Calculated properties

Within r²SCAN, AcRuSi3 in I4mm is found to have a mean atomic volume of 19.0 Å³/atom.
Within r²SCAN, CsNiAs in Pnma is found to have a mean atomic volume of 30.5 Å³/atom.
VAu4 in I4/m was studied in r²SCAN, where its mean atomic volume equals 17.0 Å³/atom.
Within r²SCAN, Ba2Si in Pnma is found to have a mean atomic volume of 38.6 Å³/atom.
Within r2SCAN+rVV10, Y2CuO2Cl3 in P2_1/m is found to have a mean atomic volume of 19.5 Å³/atom.
Within GGA-PBE, ThGa in Cmcm is found to have a mean atomic volume of 25.8 Å³/atom. In experiments on ThGa (Pnma), the volume is 25.58 Å³/atom (diffraction).
BaLaCu2O6 in P4/mmm was studied in r²SCAN, where its mean atomic volume equals 11.8 Å³/atom.
Zr3AuO in P4/mmm was studied in r²SCAN, where its mean atomic volume equals 17.3 Å³/atom.
D022 HfGa3 in I4/mmm was studied in r²SCAN, where its mean atomic volume equals 16.8 Å³/atom. When it is measured, the volume is 17.01 Å³/atom (diffraction).
Within r2SCAN+rVV10, TlCuBeSe2 in Pmc2_1 is found to have a mean atomic volume of 19.7 Å³/atom.
La3AsS3 in Cc was studied in r2SCAN+rVV10, where its mean atomic volume equals 24.6 Å³/atom.
CsCl-type YCu was studied in GGA-PBE, where its mean atomic volume equals 21.1 Å³/atom.